{"formula": "IrAl3 intermetallic", "sg": "P6_3/mmc, hexagonal", "case": "-3% isotropic strain within the (0001) plane", "xc": "optB88-vdW", "DOS near E_F (about ±0.2 eV) [states/eV per atom]": 0.227}
{"formula": "sphalerite (zinc sulphide)", "case": "+2.25% shear, axes [001] and [110]", "xc": "PBEsol", "v_L (polycrystal) [km/s]": 5.459, "polycrystalline shear wave velocity [km/s]": 2.859, "Θ_D (elastic) [K]": 355.8, "observed": "unstrained ZnS (F-43m): transverse speed of sound 2.78 km/s (from the shear modulus and density); unstrained ZnS (cubic, F-43m): Debye temperature 315 K (300 K); unstrained ZnS (β, F-43m): longitudinal speed of sound 5.51 km/s"}
{"formula": "ZnO", "sg": "F-43m", "case": "-1.2% uniaxial strain along [110]", "xc": "r2SCAN", "calculated band gap [eV]": 1.12, "observed": "unstrained ZnO (zinc blende, F-43m): band gap 3.27 eV"}
{"formula": "hexagonal lithium phosphide", "sg": "P6_3/mmc, hexagonal", "case": "+2% isotropic strain within the (0001) plane", "xc": "PBEsol", "remark": "without LO-TO splitting", "highest phonon wavenumber at q = 0 (without LO–TO splitting) [cm-1]": 492}
{"formula": "inverse perovskite potassium auride oxide", "case": "-1% isotropic strain within the (001) plane", "xc": "MACE-MPA-0+D3(BJ) (machine-learned potential)", "ΔE vs. the undeformed cell [meV/atom]": 0.986, "mean in-plane stress σ_∥ (positive = tensile) [GPa]": -0.587}
{"formula": "Zr2RuN (zirconium ruthenium nitride)", "sg": "P6_3/mmc, hexagonal", "xc": "PBEsol", "crystal density [g/cm^3]": 8.364, "average nearest-neighbor distance ⟨d_NN⟩ [Å]": 2.388, "cell parameter a [Å]": 3.169, "c [Å]": 13.58, "mean distance between the nitrogen site and the 6 closest atoms [Å]": 2.266}
{"formula": "boron nitride (BN)", "sg": "P-6m2, hexagonal", "case": "+3% isotropic strain within the (0001) plane", "xc": "GFN1-xTB (tight binding)", "ΔE vs. the undeformed cell [meV/atom]": 51.20, "mean in-plane stress σ_∥ (positive = tensile) [GPa]": 27.64}
{"formula": "HfZrW2N4 (hafnium zirconium tungsten nitride)", "sg": "I-4m2, tetragonal", "xc": "PBEsol", "V/N [Å3/atom]": 10.7}
{"formula": "anti-CdI2-type disilver fluoride", "xc": "PET-MAD-S 1.6 (machine-learned potential)", "V/N [Å3/atom]": 14.8, "observed": "volume 14.56 Å³/atom (diffraction)"}
{"formula": "C1 N2 Ta1 W2", "sg": "P-6m2, hexagonal", "xc": "PBEsol", "calculated band gap [eV]": 0.00}
{"formula": "Al3 As2 Sb1", "sg": "I-4m2, tetragonal", "xc": "LDA", "remark": "doubtful", "electron band mass [m_e]": 0.33}
{"formula": "copper (Cu)", "case": "+3% uniaxial strain parallel to [111]", "xc": "PBEsol", "electrical resistivity at 300 K [uOhm cm]": 1.8, "observed": "unstrained Cu (Fm-3m): resistivity 1.673 μΩ cm (293 K)"}